Computed values

| formula | space group | case | functional | calculated bandgap [eV] | lab value |
|---|---|---|---|---|---|
| Sc2Sn2O7 | C2/m | - | sX-LDA | 4.44 | - |
| rhombohedral AgRhSe2 | No. 160 | - | HSEsol | 0.95 | - |
| rhombohedral Ca3Bi2 | No. 148 | - | mBEEF | 0.00 | - |
| Ru2CoCu | R-3m | - | AM05 | 0.00 | - |
| tetragonal Ga3BP4 | No. 115 | - | r²SCAN0 | 2.20 | - |
| Cu2Sb-type MnAlGe | - | -2% biaxial strain in the (110) plane | HSE12 | 0.00 | unstrained MnAlGe (P4/nmm): band gap = 0 eV (metallic, no gap) |
| cubic LiTiPdGa | No. 216 | - | HSE06 | 1.14 | - |
| wurtzite BP | - | +3% uniaxial strain along [11-20], other dimensions held | r²SCANh | 1.39 | unstrained BP (F-43m): band gap = 2.2 eV (powder, optical spectroscopy) |
| tetragonal MgCd4O5 | No. 82 | -2.25% uniaxial strain along [001] | HSE06 | 1.63 | - |
| Nb2Al | I4/mmm | - | HSEsol+SOC | 0.00 | Nb2Al (P42/mnm): band gap = 0 eV (a metal, no gap) |
| hexagonal HfNiP | No. 194 | - | HSE06 | 0.00 | - |
| zircon-type HfSiO4 | - | -1% biaxial strain in the (100) plane | OFR2 | 5.57 | unstrained HfSiO4 (amorphous): band gap = 6.0 eV |
| monoclinic Ga2B2As2PSb | No. 3 | - | TPSSh | 0.43 | - |
| rhombohedral Ga7P2Sb5 | No. 160 | - | HISS+SOC | 0.00 | - |
| K2ThCu2S4 | C2/m | +0.5% biaxial strain in the (100) plane | PBEsol | 1.00 | unstrained K2ThCu2S4 (C2/m): band gap = 2.17 eV (optical measurement) |
| tetragonal Zn2GeO4 | No. 121 | - | HLE17 | 3.46 | Zn2GeO4 (R-3): band gap = 4.9 eV (300 K) |
| tetragonal Sc2AsN | No. 123 | - | HSE06 | 0.00 | - |
| monoclinic WAlO4 | No. 12 | - | TM | 1.19 | - |
| Ba3SeTe2 | P-3m1 | - | MS0 | 2.14 | - |
| orthorhombic KLiO | No. 64 | +1.5% shear strain between [100] and [010] | DD-RSH-CAM | 6.20 | - |
| NbFeSb half-Heusler | - | -3% biaxial strain in the (001) plane, other dimensions held | HSE06 | 1.16 | unstrained NbFeSb (F-43m): band gap = 0.51 eV (at an unstated temperature, from high-temperature transport measurements) |
| trigonal HfPtS4 | No. 164 | +2% biaxial strain in the (0001) plane | PBEsol | 0.74 | - |
| Zr2AuGa | Cmmm | - | r²SCAN+rVV10 | 0.00 | - |
| Te2As2Se | R-3m | - | r²SCANh | 0.96 | Te2As2Se (amorphous): optical gap = 0.83 eV (298 K, photon energy where absorption coefficient is about 8 cm-1, optical transmission) |
| cubic ScGaF6 | No. 225 | - | DD-r²SCANH | 13.08 | - |
| TaS2 | R-3m | - | rev-vdW-DF2 | 0.00 | - |
| tetragonal Si3Ge2Sn | No. 119 | at 1 GPa | HSE12s | 0.66 | - |
| chalcopyrite AgAlS2 | - | - | DD-r²SCANH | 3.63 | band gap = 3.13 eV (chalcopyrite) |
| trigonal KIrSe2 | No. 164 | - | HSE06 | 2.01 | - |
| tetragonal TaAgCo2 | No. 123 | on the lattice of TaAgAl2 | HSE06 | 0.00 | - |
| rhombohedral KLi2P | No. 166 | - | rSCAN | 0.96 | - |
| tetragonal Al6As5Sb | No. 115 | - | GW (G0W0 from HSE06) | 1.92 | - |